First-principles data

compound  space group  system  measured  method  remark  result
HfTi₃C₂  P6₃/mmc  neutral N in an interstitial position, 48-atom cell, from the pure elements  -  PET-OMat-S (machine-learned potential)  -  E_f -3.63 eV
Pb₂SSe  P4/nmm  -  PbS0.5Se0.5 (alloy, Fm-3m): band gap 0.33 eV (300 K)  DFT-HSE06  -  computed maximum bandgap in the neighbourhood of the Fermi energy 0.793 eV; computed energy separation between the highest filled and lowest empty states 0.793 eV
ZrAg₂In (110) surface  Fm3̄m  9.5 Å film  -  DFT-PBEsol  -  surface energy per unit area 1.34 J/m^2
TaWMo₂  P4/mmm  -  -  r2SCAN+SOC  doubtful: it includes the strain energy of another functional's geometry  formation enthalpy -0.14 eV/atom
Ba2LaRuO6  P-1  Mn substituting for Ru, 1 in 4  -  BLYP  not the ground state  total spin magnetic moment of the cell 11 Bohr magnetons; highest spin moment of any atom 2.707 Bohr magnetons
wolframite-type FeVO4  P2/c  (001) surface, 7.1 Å film  -  DFT-PBEsol  not the ground state  WF 5.93 eV
YTaIr₂Sb₂ (100) surface  Pmn2₁  11.2 Å film  -  DFT-r2SCAN  -  average nearest-neighbor distance 2.623 Å; slab thickness between the outermost nuclei 9.323 Å; closest atom–atom distance 2.476 Å
NbWS₄  R3m  neutral Nb on the W site (site 1 of 2), 36-atom cell  -  GFN1-xTB (tight binding)  -  D(E) averaged from about 0.4 eV below to about 0.4 eV above EF 0.653 states/eV per atom